First-principles data

formula  space group  case  theory  remark  net magnetic moment μ [Bohr magnetons per atom]  measured
RbCrTeO6  P312  -  r2SCAN+SOC  -  0.11  -
B2 MnNi  -  uniaxial strain ∥ [001]: +2%, transverse dimensions constant  HSE  -  2.50  -
tetragonal MnRb2CsO4  I-42m  P = 1 GPa  AM05  -  0.25  -
trigonal MnLaSbO6  P312  -  GGA-PBEsol  -  0.33  -
cubic FeKO3  Pm-3m  parallel spins  HSE  -  0.88  -
orthorhombic VK2Cl3F  Immm  FM  optB88-vdW  -  0.43  -
rhombohedral HgCoF2  R-3m  parallel spins  vdW-DF2  -  0.69  -
orthorhombic Ir3Co3Cr2  Fmmm  ε_[100] = +0.75%, uniaxial  r²SCAN  doubtful  0.04  -
MnRuI6  C2/m  -  HSE  -  0.87  -
Rh4NiCu5  P3m1  on the lattice of Co4NiCu5  HISS  -  0.17  -
1:2 ordered perovskite barium nickel niobate  -  uniaxial strain ∥ [11-20]: -2.25%, transverse dimensions constant  BEEF-vdW  -  0.13  unstrained Ba3NiNb2O9 (P-3m1): saturation moment per atom 0.1467 μB (polycrystal, in a saturating field, 1.4 K, high-field DC magnetization)
trigonal VMnCsF6  P-31m  -  r²SCAN  -  0.78  -
tetragonal TiLa4TeSe2  I4/mmm  -  GGA-PBEsol  -  0.37  -
tetragonal ordered CeSeBr0.5Cl0.5  P-4m2  -  LDA  -  0.32  -
tetragonal Ni4Co5  I4/mmm  -  GGA-PBEsol  -  1.18  -
rhombohedral FeLu2LiO6  R-3  UUD spin structure  r²SCAN  -  0.10  -